dysprosium manganite (Pnma, orthorhombic) | r2SCAN+U (remark: 4f moments left out) | maximum local magnetic moment 3.34 μB | magnetization 0.82 T | ferromagnetic stabilization energy relative to the lowest competing magnetic order 4 meV per magnetic atom
Hf3Zr5N (P3m1) | r2SCAN | ρ_calc 8.86 g/cm³ | decomposition energy ΔEd (compound minus competing phases) 19 meV per atom | cohesive energy 6.28 eV atom⁻¹ | total density of states (TDOS) at EF 0.58 per eV per atom
PtTl2Br4 (P4/mmm, tetragonal) | r2SCAN | magnetization M 0.0 μB/atom
LiPrAl2 (Cmcm) | r2SCAN | atomic volume 21 Å³/atom
ZnNiF5 (C2/c) | r2SCAN+U | ρ_calc 4.58 g/cm³
CoIr2Ge (I4/mmm, tetragonal) | r2SCAN | ρ_calc 15.98 g/cm³ | decomposition energy ΔEd (compound minus competing phases) 114 meV per atom | cohesive energy 5.77 eV atom⁻¹ | total density of states (TDOS) at EF 0.42 per eV per atom
Y3RhAl5 (R3m) | r2SCAN | theoretical Eg 0.0 eV
zircon-type scandium vanadate (I41/amd, tetragonal) | r2SCAN | theoretical Eg 3.0 eV [experiment: optical gap = 3.49 eV (77 K, lowest band of the luminescence excitation spectrum)]